A N-on-O substitution (N_O) in WNiSrRaO6 [F-43m] (substituted fraction x = 1/24) was studied in r2SCAN (remark: not the ground state), where its lattice parameter a equals 8.040 Å, its average distance from the dopant site to its 2 nearest neighbors equals 1.896 Å and its ΔV/V (per-atom volumes) equals -0.312 %.
FeSc2Si2 [Immm] was studied in r2SCAN, where its lattice parameter a equals 3.864 Å, its unit cell dimension b equals 4.957 Å, its c equals 8.299 Å, its mass density equals 4.220 g/cm3, its mean NN distance equals 2.498 Å and its mean Si–neighbor distance (10 nearest neighbors) equals 2.645 Å.
A Hf-on-Ta substitution (Hf_Ta) in TaAlMg4O8 [F-43m] (substituted fraction x = 1/4) was studied in r2SCAN, where its lattice parameter a equals 8.382 Å, its average distance from the dopant site to its 4 nearest neighbors equals 1.960 Å and its ΔV/V (per-atom volumes) equals 0.744 %.
Within HSE06+D3, ZrMo2O8 [P-3m1] is found to have a lattice parameter a of 5.866 Å.
CoPtZn2 [P4/mmm] was studied in r2SCAN, where its lattice parameter a equals 3.842 Å and its c equals 3.607 Å.
La3AlO [Pm-3m] was studied in r2SCAN, where its lattice parameter a equals 5.036 Å. In the lab, La3AlO (Pm-3m) shows a = 5.032 Å (X-ray powder diffraction).
Ta3Al2C [P4132] was studied in r2SCAN, where its lattice parameter a equals 7.059 Å, its mass density equals 11.50 g/cm3, its mean NN distance equals 2.342 Å and its smallest interatomic separation equals 2.208 Å.
A Zn-on-Ga substitution (Zn_Ga) (site 2 of 2) in GaInP2 [P1] (substituted fraction x = 1/8) was studied in r2SCAN, where its lattice parameter a equals 3.994 Å, its unit cell dimension b equals 6.946 Å, its c equals 6.971 Å, its average distance from the dopant site to its 4 nearest neighbors equals 2.377 Å and its ΔV/V (per-atom volumes) equals -0.217 %.
Within r2SCAN, ZnMgSe2 [Cm] is found to have a lattice parameter a of 27.79 Å, a unit cell dimension b of 4.100 Å and a c of 7.121 Å.
Co substituting for Ta in TaSi2 [P3212] (1 in 9) was studied in r2SCAN, where its lattice parameter a equals 4.725 Å, its c equals 6.561 Å, its average distance from the dopant site to its 10 nearest neighbors equals 2.644 Å and its ΔV/V (per-atom volumes) equals -1.885 %.
Within r2SCAN, P substituting for Sb (site 3 of 3) in In2Ga2AsSb3 [Pm] (1 in 12) is found to have a lattice parameter a of 7.198 Å, a unit cell dimension b of 4.345 Å, a c of 7.579 Å, an average distance from the dopant site to its 4 nearest neighbors of 2.497 Å and a ΔV/V (per-atom volumes) of -2.117 %.
AgIrSc2 [P4/mmm] was studied in r2SCAN, where its lattice parameter a equals 4.715 Å and its c equals 3.229 Å.
An In-on-Ag substitution (In_Ag) in AgNiRu2 [Cmmm] (substituted fraction x = 1/9) was studied in r2SCAN, where its lattice parameter a equals 5.130 Å, its unit cell dimension b equals 8.124 Å, its c equals 2.643 Å, its average distance from the dopant site to its 12 nearest neighbors equals 2.717 Å and its ΔV/V (per-atom volumes) equals 0.666 %.
Within PBEsol, a Ga-on-Co substitution (Ga_Co) (next to 10 Co and 2 Cu) in CuCo6 [C2/m] (substituted fraction x = 1/30) is found to have a lattice parameter a of 8.186 Å, a unit cell dimension b of 2.462 Å, a c of 7.399 Å, an average distance from the dopant site to its 12 nearest neighbors of 2.502 Å and a ΔV/V (per-atom volumes) of 0.549 %.
A P-on-S substitution (P_S) (site 1 of 3) in Sn3WS5Se3 [Cm] (substituted fraction x = 1/10) was studied in r2SCAN, where its lattice parameter a equals 12.80 Å, its unit cell dimension b equals 7.659 Å, its c equals 7.369 Å, its average distance from the dopant site to its 3 nearest neighbors equals 2.565 Å and its ΔV/V (per-atom volumes) equals 0.182 %.
Mg3N2 [P6_3/mmc] was studied in HSE06, where its lattice parameter a equals 3.454 Å, its c equals 12.06 Å, its mass density equals 2.689 g/cm3, its mean NN distance equals 2.064 Å and its smallest interatomic separation equals 1.994 Å. Experiment gives Mg3N2 (Mn2O3 type, Ia-3) a density of 2.712 g/cm³.